DFT results

PBEsol gives B2NP (space group P-4m2) (-1.2% biaxial strain in the (110) plane) (remark: without LO-TO splitting) a highest phonon wavenumber at q = 0 (without LO–TO splitting) of 990 cm-1.
r2SCAN predicts that Ba3AsBr3 (space group Pm-3m) (on the lattice of Sr3AsBr3) (remark: without LO-TO splitting) has a highest phonon wavenumber at q = 0 (without LO–TO splitting) of 168 cm-1.
PBEsol predicts that Ti3Te (space group Pm-3n) (remark: without LO-TO splitting) has a highest phonon wavenumber at q = 0 (without LO–TO splitting) of 274 cm-1.
rVV10 gives ZrSe2 (space group P6_3mc) (remark: without LO-TO splitting) a highest phonon wavenumber at q = 0 (without LO–TO splitting) of 245 cm-1.
PBEsol gives Al3P2As (space group P-4m2) (at 3 GPa) (remark: without LO-TO splitting) a highest phonon wavenumber at q = 0 (without LO–TO splitting) of 477 cm-1.
PBEsol gives CaGa2Te4 (space group P-42m) (remark: without LO-TO splitting) a highest phonon wavenumber at q = 0 (without LO–TO splitting) of 231 cm-1.
r2SCAN+D3(BJ) predicts that ordered Zr2PSe1.5S0.5 (space group Pm) (-2.25% uniaxial strain along [100], other dimensions held) (remark: without LO-TO splitting) has a highest phonon wavenumber at q = 0 (without LO–TO splitting) of 391 cm-1.
Measurements on Tl3SbS3 (R3m) find a highest zone-centre phonon of 326 cm⁻¹ (powder, 77 K, infrared absorption). PBEsol gives Tl3SbS3 (space group Cm) (remark: without LO-TO splitting) a highest phonon wavenumber at q = 0 (without LO–TO splitting) of 291 cm-1.
MACE-MPA-0 (machine-learned potential) predicts that AlHf4N4 (space group I4/m) (at 16 GPa) (remark: without LO-TO splitting) has a highest phonon wavenumber at q = 0 (without LO–TO splitting) of 540 cm-1.
PBEsol predicts that Ba2La4SO7 (space group R3m) (+3% biaxial strain in the (0001) plane) (remark: without LO-TO splitting) has a highest phonon wavenumber at q = 0 (without LO–TO splitting) of 436 cm-1.
PET-MAD-S 1.6 (machine-learned potential) gives K6OPo2 (space group P-3m1) (remark: without LO-TO splitting) a highest phonon wavenumber at q = 0 (without LO–TO splitting) of 290 cm-1.
MACE-MPA-0 (machine-learned potential) predicts that Sr3NbSn2O9 (space group P-3m1) (on the lattice of Ba3NbSn2O9) (remark: without LO-TO splitting) has a highest phonon wavenumber at q = 0 (without LO–TO splitting) of 525 cm-1.